| Compound | Space group | System | experiment | Theory | Remark | Result |
|---|---|---|---|---|---|---|
| PdPtGe | P63mc | +2.4% biaxial strain in the (0001) plane, other dimensions held | - | PBEsol | - | theoretical band gap 0.0 eV |
| Sr2ZrNbO6 | #225 | - | - | HSE06 | - | formation energy -3.1 eV per atom |
| GeMgSe2 | Cmc21 | - | - | HSE06 | - | theoretical smallest direct gap 0.697 eV |
| Ag3PS4 | #31 | - | band gap 2.43 eV (powder, diffuse reflectance) | HSE06 | - | theoretical band gap 2.3 eV |
| Rb2Si2Se5 | #15 | -3.6% equibiaxial strain in (001) | - | HSE06 | - | theoretical smallest direct gap 3.519 eV |
| V3WSi2C6 | #156 | P3m1 chemical order, 8% hetero-pairs | - | MACE-MPA-0 (machine-learned potential) | - | formation energy 0.1 eV per atom |
| RuSnPb | #46 | - | - | HSE06 | - | formation energy 0.0 eV per atom |
| Sc5MnPd4 | P4/mmm | spins alternating (100) planes | - | r2SCAN | - | volume 18 Å³ per atom |
| Ga2Si2O7 | #12 | under uniaxial strain of -3.6% in the [001] direction | - | PBEsol | - | volume 10 Å³ per atom |
| Sr2LuFeO6 | Fm-3m | - | - | LAK | - | magnetic moment 0.3 μB per atom |
| InSH | #6 | +2% [001] uniaxial strain, lateral dimensions fixed | - | SCAN+rVV10 | - | electron effective mass 0.31 electron masses |
| UAuCu4 | F-43m | +2.4% uniaxial strain along [001] | - | MACE-MPA-0 (machine-learned potential) | not the ground state | energy relative to the unstrained cell 2.941 meV/atom; uniaxial stress, positive in tension 2.496 GPa |